DFT results

We ran PBE+D3(BJ) on ordered W₀.₅Mo₀.₅SSe [No. 187] ((0001) in-plane biaxial strain of -1.5%) and found that its computed electronic band gap is 0.80 eV. As measured, W0.5Mo0.5SSe (alloy, P63/mmc) has an optical gap of 1.74 eV (nanostructure, UV-Vis absorbance).
When ZrWO₅ [No. 107] (pressurized to 6 GPa) is calculated with DFT (PBE), the a is 5.321 Å, the c-axis lattice parameter is 9.381 Å, the ρ_calc is 4.439 g cm⁻³, the mean nearest-neighbour distance is 1.860 Å and the mean Zr-site bond distance (CN = 5) is 2.005 Å.
We ran DFT (r2SCAN) on RbNaMnO₃ [No. 63] and found that its net spin moment is 0.00 μB/atom.
When BaSrVO₄ [No. 33] is calculated with PBE+U, the a is 7.345 Å, the unit cell dimension b is 10.37 Å and the c-axis lattice parameter is 6.000 Å.
When Sn₄Ge₃Si₅ [No. 8] is calculated with PET-OMAD-S (machine-learned potential), the lowest optical phonon frequency at Γ (imaginary shown as negative) is 24.90 1/cm.
When WC-type molybdenum mononitride [No. 187] ((0001) in-plane biaxial strain of +1.6%) is calculated with PET-MAD-S 1.6 (machine-learned potential), the volume per atom is 10.3 Å3/atom. Experimentally, unstrained MoN (P63mc) has a volume of 10.01 Å³/atom (diffraction).
We ran DFT (PBEsol) on FeCo2Ni [C2/m] (+3% uniaxial strain along [010]) and found that its computed electronic band gap is 0.00 eV.
We ran PET-OMat-S (machine-learned potential) on IrCo₂NiGe₄ [No. 123] and found that its elastic stiffness constant C44 is 0.98 GPa and its Poisson's ratio (Voigt–Reuss–Hill average) is 0.466.
We ran PW91 on LuNbO4 [P-4m2] (at 4 GPa) and found that its harmonic mean of the directional hole effective masses is 1.413 m_0.
We ran DFT (r2SCAN) on Au2Cu2InSb [I4mm] and found that its volume per atom is 18.2 Å3/atom.
When ordered Hf₀.₅Zr₀.₅Cl₃ [No. 149] is calculated with DFT (LDA), the computed electronic band gap is 0.00 eV.
We ran DFT (LDA) on a sheet of ordered In₀.₅Ga₀.₅S and found that its computed minimum direct band gap is 2.282 eV.